DFT results

DFT (r2SCAN) run on Th5FePd14 in C2/m finished: volume per atom = 18.4 Å³/atom
r2SCAN+rVV10 run on MoSbO₅ in Pc, monoclinic finished: volume per atom = 12.6 Å³/atom
DFT (r2SCAN) run on TaPd2Ge3 in P21/m finished: volume per atom = 16.4 Å³/atom
DFT (r2SCAN) run on Ge₂IrO₆ in P4̄2₁m, tetragonal finished: volume per atom = 9.8 Å³/atom
DFT (r2SCAN) run on PdHf₅Ca in C2/m, monoclinic finished: volume per atom = 23.0 Å³/atom
DFT (r2SCAN) run on Hf3IrC2 in Cmcm finished: volume per atom = 14.3 Å³/atom
DFT (r2SCAN) run on CoLi₃H₆ in C2/m, monoclinic finished: volume per atom = 7.1 Å³/atom
DFT (r2SCAN) run on K2BaBi3MnFe5O15 in P-1 finished: volume per atom = 15.1 Å³/atom
r2SCAN+U+rVV10 run on V₂SnO₅ in P2₁/c, monoclinic finished: volume per atom = 10.8 Å³/atom
DFT (r2SCAN) run on Ni₃Pb₂O₉ in I23, cubic finished: volume per atom = 11.6 Å³/atom
r2SCAN+rVV10 run on HfPdBi₂Se₆ in P2₁/m, monoclinic finished: volume per atom = 25.4 Å³/atom
r2SCAN+rVV10 run on ScCsGeI₆ in F4̄3m, cubic finished: volume per atom = 44.0 Å³/atom
r2SCAN+rVV10 run on TiLaSbS₆ in P1̄, triclinic finished: volume per atom = 23.0 Å³/atom
DFT (r2SCAN) run on MgHf2Ta2C2 in I4/mmm finished: volume per atom = 15.6 Å³/atom
DFT (r2SCAN) run on GeVO₄ in Cmmm, orthorhombic finished: volume per atom = 9.5 Å³/atom
r2SCAN+rVV10 run on HfTa2O7 in C2/c finished: volume per atom = 11.5 Å³/atom
DFT (r2SCAN) run on Gd2S3-type Y2O3 in Pnma finished: volume per atom = 12.8 Å³/atom; vs measured: Y2O3 (Ia-3): volume = 14.87 Å³/atom (diffraction)
DFT (r2SCAN) run on Mn₂Mg₃N₄ in Pmmn, orthorhombic finished: volume per atom = 10.4 Å³/atom
DFT (r2SCAN) run on Y2ZnRuO6 in P21 finished: volume per atom = 12.6 Å³/atom
DFT (r2SCAN) run on Nb₄RuBa₃LiO₁₅ in Pmc2₁, orthorhombic finished: volume per atom = 13.3 Å³/atom
DFT (r2SCAN) run on Ni₈Co in Cmcm, orthorhombic finished: volume per atom = 10.6 Å³/atom
hybrid DFT (HSE06) run on YZrIrO6 in P21/c finished: volume per atom = 11.8 Å³/atom
DFT (r2SCAN) run on BaGe2NbN5 in P212121 finished: volume per atom = 15.5 Å³/atom
DFT (r2SCAN) run on SnMn₆Nb₂Ti₃ in P3̄m1, trigonal finished: volume per atom = 15.6 Å³/atom
DFT (r2SCAN) run on Ga₈C in C2, monoclinic finished: volume per atom = 18.3 Å³/atom
r2SCAN+rVV10 run on ScVWO7 in P21/c finished: volume per atom = 12.5 Å³/atom
hybrid DFT (HSE06) run on BeCd₃Te₄ in Cmc2₁, orthorhombic finished: volume per atom = 31.6 Å³/atom
DFT (r2SCAN) run on TaCu₂O₃ in P3̄1m, trigonal finished: volume per atom = 13.4 Å³/atom
DFT (r2SCAN) run on FeNb₂ in I4/mmm, tetragonal finished: volume per atom = 16.0 Å³/atom
DFT (r2SCAN) run on BaPt5In2 in C2/m finished: volume per atom = 20.4 Å³/atom
r2SCAN+rVV10 run on MoSn₂Te₅ in P3̄m1, trigonal finished: volume per atom = 30.3 Å³/atom
DFT (r2SCAN) run on Nb5Si3 in P63/mcm finished: volume per atom = 16.2 Å³/atom; vs measured: Nb5Si3 (I4/mcm): volume = 15.91 Å³/atom (diffraction)